First-principles data

| formula | space group | case | observed | functional | result |
|---|---|---|---|---|---|
| Zn3PbSn2P6 | P-4m2 | - | - | GGA-PBE | lattice constant a 4.073 Å; lattice constant c 17.12 Å; density 4.833 g/cm³; mean distance to the nearest neighbour 2.444 Å; mean distance from P to its 4 nearest neighbours 2.490 Å |
| thallous hexafluorophosphate (TlPF6) | No. 166 | K_{Tl}, 1 in every 4 substituted | - | GGA-PBEsol | lattice constant a 5.353 Å; lattice constant c 14.53 Å; mean distance from the doped site to its 12 nearest neighbours 3.050 Å; change in volume per atom -1.587 % |
| antifluorite diiridium phosphide | - | Co_{Ir}, 1 in every 16 substituted | - | GGA-PBE | lattice constant a 5.569 Å; mean distance from the doped site to its 4 nearest neighbours 2.377 Å; change in volume per atom -1.099 % |
| anti-CdI2-type ditantalum carbide | - | Ti_{Ta}, 1 in every 18 substituted | - | GGA-PBEsol | lattice constant a 3.093 Å; lattice constant c 4.920 Å; mean distance from the doped site to its 3 nearest neighbours 2.154 Å; change in volume per atom -0.307 % |
| Mo3CP2 | No. 155 | Ta_{Mo}, dopant: Ta, 8.33% | - | GGA-PBEsol | lattice constant a 5.424 Å; lattice constant c 9.150 Å; mean distance from the doped site to its 6 nearest neighbours 2.397 Å; change in volume per atom 0.830 % |
| VSn2SSe5 | No. 8 | - | - | PBE+D3(BJ) | lattice constant a 6.500 Å; lattice constant b 11.30 Å; lattice constant c 5.773 Å; density 5.601 g/cm³; mean distance to the nearest neighbour 2.500 Å; β of the conventional cell 90.55 ° |
| ZrSn3S8 | No. 166 | - | - | GGA-PBEsol | lattice constant a 7.327 Å; lattice constant c 17.91 Å |
| InGaNSb | No. 156 | - | - | GGA-PBEsol | lattice constant a 3.875 Å; lattice constant c 6.587 Å; density 6.209 g/cm³; mean distance to the nearest neighbour 2.183 Å; shortest distance between two atoms 1.933 Å |
| Ca3AsBr3 | No. 221 | - | a = 5.91 Å | r2SCAN meta-GGA | lattice constant a 5.929 Å; density 3.465 g/cm³; mean distance to the nearest neighbour 2.964 Å; mean distance from Ca to its 6 nearest neighbours 2.964 Å |
| Pt2Ni3 | No. 12 | Zn_{Ni} (site 1 of 2), 1 in every 18 substituted | - | GGA-PBE | lattice constant a 8.271 Å; lattice constant b 3.747 Å; lattice constant c 5.862 Å; mean distance from the doped site to its 12 nearest neighbours 2.659 Å; change in volume per atom 0.591 % |
| magnesium silicon nitride (MgSiN2) | No. 166 | - | a = 2.838, c = 14.558 Å (powder); MgSiN2 (Pna21): density = 3.12 g/cm³ (X-ray density, X-ray powder diffraction) | r2SCAN meta-GGA | lattice constant a 2.827 Å; lattice constant c 14.52 Å; density 3.987 g/cm³; mean distance to the nearest neighbour 1.981 Å; shortest distance between two atoms 1.925 Å |
| Nb2W2Mo | No. 139 | Hf_{Nb}, dopant: Hf, 25% | - | DFT-LDA | lattice constant a 3.179 Å; lattice constant c 16.02 Å; mean distance from the doped site to its 8 nearest neighbours 2.792 Å; change in volume per atom 1.224 % |
| GST-124 (GeSb2Te4) | No. 166 | - | a = 4.24, c = 41.125 Å (stable, layered) | r2SCAN meta-GGA | lattice constant a 4.294 Å; lattice constant c 39.26 Å |
| magnesium germanium diphosphide (MgGeP2) | No. 33 | Si_{Ge}, 1 in every 8 substituted | - | r2SCAN meta-GGA | lattice constant a 6.723 Å; lattice constant b 8.098 Å; lattice constant c 6.462 Å; mean distance from the doped site to its 4 nearest neighbours 2.259 Å; change in volume per atom -0.680 % |
| molybdenum monocarbide (MoC) | No. 194 | In_{Mo}, 1 in every 18 substituted | - | GGA-PBEsol | lattice constant a 2.912 Å; lattice constant c 5.665 Å; mean distance from the doped site to its 6 nearest neighbours 2.313 Å; change in volume per atom 1.559 % |
| CdSiP2 | R3m | - | CdSiP2 (chalcopyrite, I-42d): density = 4 g/cm³ | GGA-PBEsol | lattice constant a 3.905 Å; lattice constant c 19.55 Å; density 3.907 g/cm³; mean distance to the nearest neighbour 2.292 Å; shortest distance between two atoms 2.155 Å |
| Mg4CdZnO6 | No. 164 | - | - | GGA-PBEsol | lattice constant a 3.039 Å; lattice constant c 15.03 Å |
| chalcopyrite silver indium disulfide | No. 122 | - | a = 5.82, c = 11.17 Å (chalcopyrite, 298 K) | r2SCAN meta-GGA | lattice constant a 5.894 Å; lattice constant c 11.32 Å |
| sinoite (disilicon dinitride oxide) | - | - | a = 8.871, b = 5.491, c = 4.85 Å (diffraction, on the paper's own axes), density = 2.81 g/cm³ (orthorhombic, theoretical (full) density) | GGA-PBEsol | lattice constant a 8.921 Å; lattice constant b 5.518 Å; lattice constant c 4.865 Å; density 2.779 g/cm³; mean distance to the nearest neighbour 1.669 Å; mean distance from Si to its 4 nearest neighbours 1.705 Å |
| Ca3WO6 | P21/c | - | a = 5.546, b = 5.809 Å (powder X-ray diffraction, on the paper's own axes) | r2SCAN meta-GGA | lattice constant a 5.545 Å; lattice constant b 5.834 Å; lattice constant c 9.719 Å; density 5.126 g/cm³; mean distance to the nearest neighbour 2.045 Å; β of the conventional cell 124.5 ° |
| manganese monotelluride (MnTe) | No. 194 | - | a = 4.14, c = 6.7 Å (NiAs type) | GGA-PBEsol | lattice constant a 3.994 Å; lattice constant c 6.270 Å |
| TiSnO4 | No. 119 | In_{Sn}, 1 in every 5 substituted | - | GGA-PBE | lattice constant a 3.897 Å; lattice constant c 10.44 Å; mean distance from the doped site to its 6 nearest neighbours 2.173 Å; change in volume per atom 1.075 % |
| In2Ga2AlP5 | No. 8 | Ti_{In} (site 1 of 2), 1 in every 6 substituted | - | GGA-PBEsol | lattice constant a 6.837 Å; lattice constant b 3.948 Å; lattice constant c 16.43 Å; mean distance from the doped site to its 4 nearest neighbours 2.384 Å; change in volume per atom -1.175 % |
| Ga7As4Sb3 | No. 146 | S_{As} (site 2 of 2), 1 in every 8 substituted | - | GGA-PBE | lattice constant a 11.14 Å; lattice constant c 10.34 Å; mean distance from the doped site to its 4 nearest neighbours 2.529 Å; change in volume per atom 0.292 % |
| beta-Ga2O3 | C2/m | Sn substituting for Ga (4-fold site), 25% Sn | - | r2SCAN meta-GGA | lattice constant a 12.73 Å; lattice constant b 3.074 Å; lattice constant c 6.204 Å; mean distance from the doped site to its 4 nearest neighbours 2.037 Å; change in volume per atom 10.14 % |
| scandium orthoniobate (ScNbO4) | No. 26 | - | - | GGA-PBE | lattice constant a 3.346 Å; lattice constant b 5.368 Å; lattice constant c 7.494 Å |
| HfTaN2 | No. 38 | Zr_{Hf} (site 2 of 2), dopant: Zr, 16.7% | - | GGA-PBEsol | lattice constant a 5.479 Å; lattice constant b 9.095 Å; lattice constant c 5.254 Å; mean distance from the doped site to its 6 nearest neighbours 2.250 Å; change in volume per atom 0.246 % |
| LuY | R-3m | - | - | GGA-PBEsol | lattice constant a 3.449 Å; lattice constant c 16.86 Å; density 7.568 g/cm³; mean distance to the nearest neighbour 3.444 Å; shortest distance between two atoms 3.444 Å |
| GaB2As3 | Imm2 | - | - | r2SCAN meta-GGA | lattice constant a 3.563 Å; lattice constant b 10.75 Å; lattice constant c 5.129 Å; density 5.346 g/cm³; mean distance to the nearest neighbour 2.137 Å; shortest distance between two atoms 2.090 Å |
| CaCdBr4 | No. 10 | - | - | PBE+D3(BJ) | lattice constant a 6.302 Å; lattice constant b 4.097 Å; lattice constant c 7.071 Å; density 4.294 g/cm³; mean distance to the nearest neighbour 2.823 Å; β of the conventional cell 90.34 ° |
| Rb3TaO8 | No. 121 | N_{O} (site 1 of 2), 1 in every 16 substituted | - | DFT-LDA | lattice constant a 6.957 Å; lattice constant c 7.695 Å; mean distance from the doped site to its nearest neighbour 1.368 Å; change in volume per atom 0.957 % |
| ScVBr6 | No. 162 | - | - | rVV10 | lattice constant a 6.516 Å; lattice constant c 6.383 Å |